Computed values

Crystal & Symmetry & System & Theory & Remark & Result & observed \\
\hline
rhombohedral intermetallic TiMo$_{4}$ & R$\bar{3}$m & pressurized to 2 GPa & r2SCAN & - & average DOS within approximately ±0.2 eV of the Fermi level 0.797 states/eV per atom & - \\
monoclinic intermetallic Mg$_{10}$Al$_{3}$Tl & Cm & - & PBEsol & doubtful: it includes the strain energy of another functional's geometry & ΔE$_{f}$ -0.01 eV/atom & - \\
hexagonal BaAgAs (barium silver arsenide) & P6$_{3}$/mmc & ε$_{biax}$ = -1.5% in the (10$\bar{1}$0) plane & r2SCAN & - & atomic volume 27.2 Å³ per atom & unstrained BaAgAs (P63/mmc): volume 27.32 Å³/atom (diffraction) \\
rhombohedral AlF$_{3}$ & - & lattice fixed to that of GaF$_{3}$ & rSCAN & - & effective mass of electrons 0.54 m_e & - \\